First-principles data

formula, symmetry, method, average Drude plasma frequency [eV], experiment
ThFe₂Al₁₀, "Cmcm, No. 63", "r2SCAN, from the Fermi surface", 2.04, -
Ni2RhS4, Imma, "r2SCAN+rVV10, from the Fermi surface", 2.64, -
MgBi₂, "Fd3̄m, No. 227", "r2SCAN+rVV10, from the Fermi surface", 6.38, -
ZnZr₄N₃, "P6₃/mmc, No. 194", "r2SCAN, from the Fermi surface", 3.19, -
MgTi₂O₄, "Cmcm, No. 63", "r2SCAN+rVV10, from the Fermi surface", 2.50, -
ordered FeGe₀.₅Si₀.₅, "P4/mmm, No. 123", "r2SCAN, from the Fermi surface", 3.75, -
SrPtCd, "Pnma, No. 62", "r2SCAN, from the Fermi surface", 3.98, -
Ta3SiN4, Pm-3m, "r2SCAN, from the Fermi surface", 8.95, -
Ca₃Bi₄O₁₂, "Im3̄m, No. 229", "r2SCAN, from the Fermi surface", 3.04, -
Mo2GaC MAX phase, P63/mmc, "r2SCAN, from the Fermi surface", 5.26, -
SrPdPb, "Pnma, No. 62", "r2SCAN, from the Fermi surface", 3.18, -
Zr₅Ge₄, "P4₁2₁2, No. 92", "r2SCAN, from the Fermi surface", 2.00, -
B2 TiNi, Pm-3m, "r2SCAN, from the Fermi surface", 5.87, -
MnP-type nickel monosilicide, -, "r2SCAN, from the Fermi surface", 5.43, plasma energy 3.8 eV (Drude fit to optical constants)
Sc3AlN, Pm-3m, "r2SCAN, from the Fermi surface", 3.09, -
Y₃As₂Se, "Immm, No. 71", "r2SCAN, from the Fermi surface", 4.19, -
RbNbSe3, Cmc21, "r2SCAN+rVV10, from the Fermi surface", 0.47, -
Sc2OsRh, Fm-3m, "r2SCAN, from the Fermi surface", 6.87, -
MoSn₂, "I4/mmm, No. 139", "r2SCAN, from the Fermi surface", 1.24, -
Y₂Pd₇Al₁₂, "P6̄, No. 174", "r2SCAN, from the Fermi surface", 3.46, -
Y₂Ge₃, "Immm, No. 71", "r2SCAN, from the Fermi surface", 3.80, -
Li₂AgIn, "F4̄3m, No. 216", "r2SCAN, from the Fermi surface", 7.56, -
CaAgSn, Pnma, "r2SCAN, from the Fermi surface", 3.74, -
ZrGe2, Cmcm, "r2SCAN, from the Fermi surface", 3.53, -
Au3Zn, Cmce, "r2SCAN, from the Fermi surface", 5.07, -
PdPtTe₃, "R3̄m, No. 166", "r2SCAN, from the Fermi surface", 3.97, -
Co₃Ga₂Ge, "Cmmm, No. 65", "r2SCAN, from the Fermi surface", 5.51, -
γ′-Cu₃Al, -, "r2SCAN, from the Fermi surface", 8.05, -
LuRu₆P₄, "P6̄m2, No. 187", "r2SCAN, from the Fermi surface", 3.11, -
Hg₂SiF₅, "Cm, No. 8", "r2SCAN+rVV10, from the Fermi surface", 3.49, -
Y₅Cd₄Al, "P4/mmm, No. 123", "r2SCAN, from the Fermi surface", 3.19, -
Ni₃Si₄, "R3̄m, No. 166", "r2SCAN, from the Fermi surface", 6.65, -